HSE06 hybrid DFT predicts that Mo5S16 (space group P1) has a computed smallest direct gap of 2.06 eV and a computed E_gap with SO coupling of 1.93 eV. GGA-PBEsol predicts that a (001) slab of Ca2CoPd2Si (space group C2/m) (treated as non-magnetic) has a surface energy per unit area of 1.24 J/m^2. HSE06 hybrid DFT gives Nd2O6TiV (space group P2/c) (remark: 4f levels left out) a computed smallest direct gap of 1.58 eV. r2SCANh gives H6PrY3 (space group P-3m1) (remark: 4f levels left out) a computed energy gap of 0.00 eV. r2SCAN+U gives SrYCuFeO5 (space group P4/nmm) a formation enthalpy of -2.47 eV atom⁻¹. r2SCAN meta-GGA gives CrNiSi2 (space group P21) a volume of 11.5 Å³ per atom. r2SCAN+U+rVV10 gives As4F25Fe2H3O2 (space group C2/m) a formation enthalpy of -2.15 eV atom⁻¹. r2SCAN meta-GGA predicts that Mn5Ir3 (space group P-4m2) has a computed energy gap of 0.00 eV. r2SCAN meta-GGA gives MoO6PdRu (space group P312) a magnetic moment of 0.00 μB per atom. r2SCAN+rVV10 predicts that Bi2IrSe5 (space group P2_1/m) has a formation enthalpy of -0.39 eV atom⁻¹. GGA-PBEsol gives Al7MnTi8 (space group I4/mmm) a magnetic moment of 0.00 μB per atom. r2SCAN+rVV10 gives Er2O6Se (space group I4_1/acd) a formation enthalpy of -2.67 eV atom⁻¹. r2SCAN meta-GGA gives IrV2O6 (space group P42/mnm) (metal: Li, role: anode) a mean Li half-cell voltage on discharge to 0.05 V of 1.53 V, a Li storage capacity down to 0.05 V of 838 mAh/g and a volume change on Li uptake down to 0.05 V of 106 %. r2SCAN meta-GGA gives MnFe2Pd (space group P4/mmm) a largest local moment of 3.77 μ_B, a μ0M of 2.18 T, a magnitude of the spin polarisation P at the Fermi energy of 36 % and an energetic preference for ferromagnetism over the lowest-lying alternative ordering of 28 meV per magnetic atom. r2SCAN+rVV10 gives BiO5Ru (space group P2_1) a largest local moment of 0.28 μ_B, a μ0M of 0.00 T and an energetic preference for ferromagnetism over the lowest-lying alternative ordering of -32 meV per magnetic atom. r2SCAN meta-GGA predicts that Al2B6Cr4NiTc2 (space group Cmmm) has a bulk modulus of 240 GPa. Measurements on YFe2Ge2 (I4/mmm) find a band gap of 0 eV (a metal, no gap). r2SCAN+DMFT at 600 K with a fixed double counting, paramagnetic gives YFe2Ge2 (space group I4/mmm) (double counting: fixed, bands: r2scan, kelvin: 600) a DMFT bandgap Eg in the PM phase of 0.0 eV, a largest persistent on-site moment along one axis in the paramagnetic DMFT solution of 1.45 μ_B and a maximum root-mean-square z component of the instantaneous local moment in DMFT of 2.18 μ_B. r2SCAN meta-GGA predicts that ZrTaOs2 (space group Pm-3m) has a magnetic moment of 0.00 μB per atom. r2SCAN+U gives Cu4Fe2O5 (space group Pc) an energy gain of the lowest magnetic state found (collinear or noncollinear) over the trial's own order of 13.7 meV per magnetic atom, a frozen-geometry noncollinear (NCL) energy gain of 10.0 meV per magnetic atom, an angle between the nearest non-collinear spins of 120 degrees, an energy gain of noncollinear order over the lowest collinear state of 13.7 meV per magnetic atom, an energy lowering from the most stable planar or collinear to a non-coplanar spin structure of 0.0 meV per magnetic atom and a stabilization energy of the lowest collinear or noncollinear state relative to the ferromagnet of 178 meV per magnetic atom. In the lab, SiF4 (I-43m) shows a volume of 15.83 Å³/atom (diffraction). r2SCAN meta-GGA predicts that silicon tetrafluoride (SiF4) (space group I-43m) has a volume of 15.5 Å³ per atom. r2SCAN+rVV10 gives O18Pb5SnTi6 (space group P4mm) a rigidity modulus of 47 GPa. r2SCAN+rVV10 gives AcFrPo2 (space group R-3m) a magnetic moment of 0.00 μB per atom. r2SCAN meta-GGA predicts that ErMnSi (space group P4/nmm) has a rigidity modulus of 67 GPa and a Young's modulus E of 160 GPa. r2SCAN+rVV10 predicts that Mo3N5SiSn (space group P-62m) has a volume of 11.4 Å³ per atom. r2SCAN+rVV10 gives a (10-11) slab of HfMnNiSi2Ti (space group P31m) a surface energy per unit area of 2.34 J/m^2. r2SCAN meta-GGA gives vanadyl arsenate (VAsO5) (space group P1) a formation enthalpy of -1.57 eV atom⁻¹. r2SCAN meta-GGA gives Al2C2Cr3LiO12 (space group R-3) a calculated density of 3.83 g/cm^3 and a cohesive energy Ec of 5.70 eV atom⁻¹. r2SCAN+U gives AlB3Mo2O9 (space group P321) a bulk modulus of 203 GPa. r2SCAN meta-GGA gives AlCa3Sb4Sc (space group R3c) a magnetic moment of 0.00 μB per atom. r2SCAN meta-GGA predicts that CrGe (space group P213) has a calculated density of 7.06 g/cm^3, an E_hull (compound itself excluded from the hull) of 69 meV/atom, a cohesive energy Ec of 3.62 eV atom⁻¹ and a density of states at the Fermi energy of 0.36 per eV per atom. r2SCAN+U gives Cl6Cu2Ni (space group C2/m) a volume of 21.6 Å³ per atom. diffusion Monte Carlo on cohesion (with LDA's fixed nodes, against r2SCAN) gives Be3P2 (space group P63/mmc) a DMC correction to the cohesive energy of -0.28 eV atom⁻¹.